Compound & Symmetry & Case & Functional & Remark & Result & experiment \\
\hline
tetragonal chalcocite (copper(I) sulfide) & - & +0.5% uniaxial strain along [110] & r2SCAN & - & calculated minimum direct energy gap 1.114 eV & Cu2S (monoclinic low chalcocite, P21/c): smallest direct gap 1.47 eV (nanostructure, film, UV-visible reflectance) \\
AlCuCoTi & No. 47 & - & revPBE & without LO-TO splitting & highest Γ-point phonon frequency 340 1/cm & - \\
As2SeTe2 & No. 12 & - & PET-OMat-S+D3(BJ) (machine-learned potential) & - & V/N 26 Å³/atom & - \\
TiZrN2 & No. 187 & - & PW91 & - & V/N 11 Å³/atom & - \\
P2Se5 (phosphorus pentaselenide) & No. 43 & -2.4% biaxial strain in the (100) plane & PBE+rVV10L & - & orientationally averaged effective hole mass (harmonic average) 0.758 m0 & - \\
TiWO4 & No. 65 & +2.25% uniaxial strain along [001] & MS2 & doubtful: it includes the strain energy of another functional's geometry & energy relative to the unstrained structure 0.397 meV per atom & - \\
K4CdP2 & R-3m & - & PBEsol & doubtful & orientationally averaged electronic relative permittivity ε_r,∞ 4.983; isotropically averaged refractive index n(λ → ∞) 2.232 & - \\
Au3Zn & R-3m & - & PET-OMat-S (machine-learned potential) & - & bulk modulus B_0 118 GPa & - \\
Eu4Rh7Pb6 & Im-3m & - & PBE+U & - & ΔH_f -0.3 eV/atom & - \\
SnZrSrBaO6 & No. 216 & - & PBEsol & - & ΔH_f -2.9 eV/atom & - \\
Au2Cs2I3Cl3 & No. 42 & - & PET-OMAD-S+D3(BJ) (machine-learned potential) & without LO-TO splitting & highest Γ-point phonon frequency 333 1/cm & - \\
InB3N4 & No. 187 & - & r2SCAN & - & orientationally averaged effective hole mass (harmonic average) 0.295 m0 & - \\